Computed values

crystal; space group; theory; result; experiment
NaCo2In9; P6/mmm; r2SCAN; "density 7.04 g/cm³; energy above competing phases 11 meV/atom; cohesive energy 2.74 eV/atom; states at Fermi level 0.21 per eV per atom"; -
Ba4Fe4O11; Amm2; r2SCAN; volume 14.1 Å³ per atom; -
NaScO2; I41/amd; HSE06; volume 11.3 Å³ per atom; NaScO2 (R-3m): volume = 11.77 Å³/atom (diffraction)
NaSi2BO6; I-4; DD-r2SCANH; computed band gap 10.24 eV; -